DFT results

We ran optB88-vdW on a 2D slab of Mo2ReS3Se3 [Cm] (layer count 2) (remark: doubtful: the cell may not be fully relaxed) and found that its electronic density of states near the Fermi level (within about 0.2 eV) is 0.500 states/eV per atom.
We ran revPBE+D3(BJ) on a sheet of BiSbTe2Se and found that its computed band gap E_g is 0.78 eV.
We ran PBE on the In3P2As (11-20) surface [P3m1] (film thickness 4.2 Å) and found that its E_vac − E_VBM is 5.16 eV.
When As substituting for Te in Hf3Se4Te2 [P-3m1] (1 in 8) is calculated with LDA, the electronic density of states near the Fermi level (within about 0.4 eV) is 0.223 states/eV per atom.
We ran PBE on the Be3ZnS2Te2 (11-20) surface [R3m] (film thickness 3.8 Å) and found that its mean nearest-neighbour distance is 2.173 Å, its geometric slab thickness excluding atomic radii is 2.555 Å and its shortest interatomic distance is 2.003 Å.
When a (110)-oriented film of titanium(IV) oxide (around 12 Å in thickness) is calculated with HSEsol, the E_vac − E_CBM is 4.09 eV.
We ran PBE on W3GeSi5 [Imm2] (remark: doubtful) and found that its electronic density of states near the Fermi level (within about 0.2 eV) is 0.111 states/eV per atom.
When FeNiB2 [Pmn21] is calculated with PBE, the electronic density of states near the Fermi level (within about 0.4 eV) is 0.488 states/eV per atom.
We ran HSE06@PBE on the (11-20) surface of HgAs2O6 [P-31m] (5.0 Å film) and found that its E_vac − E_CBM is 4.38 eV.
When Si3CGe2 [P3m1] is calculated with AM05 (remark: doubtful: it includes the strain energy of another functional's geometry), the formation energy per atom is 0.34 eV per atom.
When the (11-20) surface of GaAlSb2 [P3m1] (8.8 Å film) is calculated with PBE, the E_vac − E_CBM is 3.94 eV.
When the TiTaSi4 (110) surface [C2/m] (film thickness 3.4 Å) is calculated with WC, the work function Φ is 3.71 eV.
We ran PBEsol on the (10-10) surface of delta-AuSn [P63/mmc] (3.8 Å film) and found that its surface energy is 0.61 J/m².
When CoNiGeSi [P4mm] is calculated with optB88-vdW (remark: doubtful: it includes the strain energy of another functional's geometry), the formation energy per atom is -0.15 eV per atom.
We ran PBE on the Ge3C (11-20) surface [P3m1] (film thickness 5.3 Å) (remark: doubtful: it includes the strain energy of another functional's geometry) and found that its surface energy is 0.45 J/m².
As measured, Ba2CaOsO6 (Fm-3m) has a = 8.359 Å (diffraction). We ran PBE on cubic double perovskite Ba2CaOsO6 and found that its lattice parameter a is 8.441 Å.
We ran MACE-MPA-0 (machine-learned potential) on the ferroelectric lithium metaniobate (11-20) surface (film thickness 10.3 Å) and found that its surface energy is 0.94 J/m².
When a Bi-on-S substitution (Bi_S) in Ag4SSe [Amm2] (on 1 of 4 sublattice sites) is calculated with PBE+D3(BJ) (remark: doubtful: it includes the strain energy of another functional's geometry), the substitutional energy is 1.48 eV.
When Pt substituting for Ni in NiSc [P4/mmm] (under +3% of biaxial strain in the (001) plane, 6.25% Pt) is calculated with PBEsol, the electronic density of states near the Fermi level (within about 0.4 eV) is 0.718 states/eV per atom.
When the lutetium nickel borocarbide (100) surface [I4/mmm] (film thickness 3.5 Å) is calculated with PBEsol, the electronic density of states near the Fermi level (within about 0.2 eV) is 0.552 states/eV per atom.
When the tetragonal silicon(IV) sulfide (110) surface (film thickness 7.6 Å) is calculated with HSE06, the computed band gap E_g is 3.39 eV.
When the BGaAlSb3 (11-20) surface [P3m1] (film thickness 4.1 Å) is calculated with PBEsol, the surface energy is 0.45 J/m².
When the (11-20) surface of MoSiC2 [R3m] (9.3 Å film) is calculated with PBE, the mean nearest-neighbour distance is 1.903 Å, the geometric slab thickness excluding atomic radii is 8.048 Å and the shortest interatomic distance is 1.811 Å.
When the bcc indium metal (001) surface (film thickness 9.5 Å) is calculated with PBE, the mean nearest-neighbour distance is 3.225 Å, the geometric slab thickness excluding atomic radii is 7.184 Å and the shortest interatomic distance is 3.207 Å.